compound; space group; system; theory; remark; heat of formation [eV per atom]; observed
rock-salt HfC; Fm-3m; -; SCAN; -; -1.09; formation enthalpy = -209.7 kJ/mol (fcc)
TlSe-type thallium indium disulfide; #140; -; LDA; -; -0.61; -
cubic BrF₃Na₄; #221; -; PBE; -; -2.25; -
TaTi2B6; R-3m; -; PBE; -; -0.96; -
Ta3NbC2; P3m1; -; RPBE; doubtful: it includes the strain energy of another functional's geometry; -0.63; -
ClKO₃ phase II; -; -; PBE+D3(BJ); -; -0.81; ClKO3 (monoclinic, P21/m): formation enthalpy = -93.5 kcal/mol (298 K)
tetragonal CHfN₂Zr₂; #139; -; r2SCAN; -; -1.71; -
cubic MgO₄Zn₃; #215; -; PBEsol; -; -1.77; -
monoclinic AsBiMg₃; #12; -; PBEsol; -; -0.39; -
L10 AuCu; P4/mmm; -; r2SCAN; -; -0.06; formation enthalpy = -18 kJ/mol, or -0.0932 eV per atom (at 320 K, by liquid tin solution calorimetry)
D022 Ni₃Ta; #139; -; LDA; -; -0.40; -
hexagonal Al₅Mo; #182; -; PET-OMAD-S (machine-learned potential); -; -0.23; -
rhombohedral GaInN₂; #166; -; MACE-MPA-0 (machine-learned potential); -; 0.15; -
rhombohedral CCdS₃; #167; -; PBEsol; -; 0.01; -
tetragonal Al₄CuPt; #97; -; PET-OMAD-S (machine-learned potential); -; -0.45; -
CaZn2O3; I4/mmm; -; SevenNet-0 (machine-learned potential); -; -1.84; -
cubic AgGaPtRu; #216; -; PBEsol; -; 0.01; -
hexagonal strontium digermanide (SrGe₂); #191; -; PBEsol; -; -0.48; -
trigonal Ga₂InP₃; #156; -; PBE; -; -0.33; -
cubic AlAuGa; #216; 1:1 superlattice; PET-OMAD-S (machine-learned potential); -; -0.34; -
cubic palladium silicide (Pd₂Si); #225; -; LDA; -; -0.66; Pd2Si (P-62m): formation enthalpy = -240.2 kJ/mol
WMoN; I41md; -; r2SCAN; -; -0.22; -
trigonal C₂NbTi; #164; -; MACE-MPA-0 (machine-learned potential); -; -0.32; -
rhombohedral Mo₂W₃; #166; -; SevenNet-l3i5 (machine-learned potential); -; -0.02; -